First-principles data

| Formula | Symmetry | Case | Method | Remark | Result | lab value |
|---|---|---|---|---|---|---|
| Sc5NiN6 | P-3m1 | - | DFT-PBE | - | net magnetic moment μ 0.08 μB per atom | - |
| rock salt RbCl | - | at 1.5 GPa | PET-OMat-S (machine-learned potential) | without LO-TO splitting | top zone-centre optical mode 125 cm⁻¹ | RbCl (Fm-3m): highest zone-centre phonon = 118 cm⁻¹ (film, far-infrared transmission) |
| Li2TiO3 | Immm | - | GW (G0W0@PBEsol) | - | calculated E_gap 4.04 eV | - |
| TaMoC2 | P4/mmm | - | DFT-PBEsol | - | mass per unit volume 11.80 g/cm^3; average nearest-neighbor distance ⟨dNN⟩ 2.191 Å; lattice parameter a 3.098 Å; unit-cell parameter c 4.410 Å; mean distance between the molybdenum site and the 6 closest atoms 2.196 Å | - |
| α-Zr | - | (0001) plane strained biaxially by -1.2% | ADP (force field) | - | lowest optical phonon frequency at Γ (imaginary shown as negative) 82.02 cm⁻¹ | - |
| ordered CdS0.5Te0.5 | P-4m2 | - | PET-OMat-S (machine-learned potential) | - | volume per atom 31.0 Å^3/atom | - |
| Mo3ReS6Se2 | P3m1 | (0001) plane strained biaxially by +1.5% | PBE+D3(BJ) | - | density of states N(E) averaged over approximately EF ± 0.4 eV 0.283 states/eV per atom; strain energy per atom 5.118 meV per atom; half-trace of the in-plane stress tensor (compression negative) 3.125 GPa | - |
| ordered Ge0.5Si0.5O2 | P21 | uniaxial [100] strain of -3% | rigid-ion Morse (force field) | - | uniaxial stress (tension positive) -0.359 GPa | - |
| CaCdAsI | Pmm2 | +3% uniaxial strain along [001] | DFT-PBEsol | - | lattice parameter a 4.566 Å; cell length b 4.784 Å; unit-cell parameter c 6.861 Å; mass per unit volume 3.927 g/cm^3; average nearest-neighbor distance ⟨dNN⟩ 2.746 Å; minimum distance from Cd to its nearest neighbors 2.538 Å | - |
| MgSnAs2 | R3m | +1.5% uniaxial strain along [11-20], other dimensions held | r2SCAN+D3(BJ) | doubtful | density of states N(E) averaged over approximately EF ± 0.2 eV 0.038 states/eV per atom | - |
| TaW | Cmmm | - | DFT-PBE | without LO-TO splitting | top zone-centre optical mode 192 cm⁻¹ | - |
| BaCr3O6 | C2/m | - | DFT-r2SCAN | - | highest spin moment of any atom 2.830 μB | - |
| Ti6GaPb | P-6m2 | at 8 GPa | DFT-PBE | - | lattice parameter a 5.723 Å; unit-cell parameter c 4.649 Å; mass per unit volume 7.104 g/cm^3; average nearest-neighbor distance ⟨dNN⟩ 2.827 Å; minimum distance from Ga to its nearest neighbors 2.842 Å; maximum distance from Ga to its first-shell neighbors 2.862 Å | - |
| WHf2VO8 | Pm | lattice fixed to that of WTi2VO8 | DFT-HSE06 | - | net magnetic moment μ 0.17 μB per atom | - |
| Tb3Ni7B2 | P63/mmc | - | DFT-PBE | - | lattice parameter a 5.082 Å; unit-cell parameter c 14.29 Å | a = 5.097 Å (298 K) |
| In3Al2P2Sb3 | Imm2 | lattice fixed to that of In3Al2As2Sb3 | DFT-PBE | - | average nearest-neighbor distance ⟨dNN⟩ 2.675 Å; mean distance between the phosphorus site and the 4 closest atoms 2.593 Å | - |
| CoNi3SiGe3 | Pm | - | revTPSS | doubtful: it includes the strain energy of another functional's geometry | formation energy from the elements -0.43 eV atom⁻¹ | - |
| ordered WSe1.75Te0.25 | P3m1 | (0001) biaxial strain, ε∥ = +3%, ε⊥ = 0 | GFN1-xTB (tight binding) | - | calculated min. direct gap 1.417 eV | - |
| InGaAl2N4 | P-42m | uniaxial [100] strain of +2% | HSE06@PBE | - | calculated E_gap 2.84 eV | - |
| Sn3Si5 | P-43m | - | DFT-PBEsol | - | direction-averaged hole mass mh (harmonic mean) 0.160 mₑ; shear modulus (VRH average) 41.82 GPa; Hill Young's modulus EH 104.2 GPa; elastic modulus C11 108.7 GPa; elastic modulus C12 48.06 GPa | - |
| TiMo2N3 | P-3m1 | - | BLYP | - | density of states N(E) averaged over approximately EF ± 0.4 eV 0.411 states/eV per atom | - |
| W2MoReS8 | P3m1 | (11-20) plane strained biaxially by -0.8% | PBE+D3(BJ) | - | (11-20) out-of-plane strain 0.191 % | - |
| NaTlSb2Se4 | C2/m | uniaxial [001] strain of -1% | DFT-PBE | - | strain energy per atom 0.384 meV per atom; uniaxial stress (tension positive) -0.436 GPa | - |
| WMoS2Se2 | P-6m2 | at 8 GPa | DFT-r2SCAN | - | calculated min. direct gap 1.054 eV | WMoS2Se2 (alloy, P63/mmc): optical gap = 1.74 eV (nanostructure, UV-Vis absorbance) |